[RPA, on RPBE's structures] AgCuPd₂ (P4/mmm), (102) surface plane: RPA adsorption energy of O = 1.10 eV
[hybrid DFT (HSE06)] anhydrous zinc sulfate (Cmcm): volume per atom = 11.4 Å³/atom [observed: ZnSO4 (Pnma): volume 11.48 Å³/atom (diffraction)]
[r²SCAN+rVV10] Li3Y5Te8 (R-3m): net magnetization = 0.00 Bohr magnetons per atom
[DFT (r2SCAN)] AsO₄Sb (Pnma): density = 4.58 g/cm^3, ΔE vs. competing phases = 33 meV atom⁻¹, cohesive energy of the solid = 4.15 eV/atom
[r²SCAN+U] Fe2RhBO6 (P21/c): volume per atom = 9.7 Å³/atom
[r²SCAN+rVV10] In3Te2 (R-3m): density = 6.59 g/cm^3, ΔE vs. competing phases = 39 meV atom⁻¹, cohesive energy of the solid = 2.90 eV/atom, DOS at EF = 0.32 per eV per atom
[DFT (r2SCAN)] Hf2Nb2Si4Sb2TeS (P4mm): computed VBM–CBM gap = 0.00 eV
[derived from HSE06, and from the study of a defect (r²SCAN, against HSE06's band edges)] Sc3O4F (Cmc21), interstitial H: formation energy of H⁺ with the Fermi level at the H donor level = 1.64 eV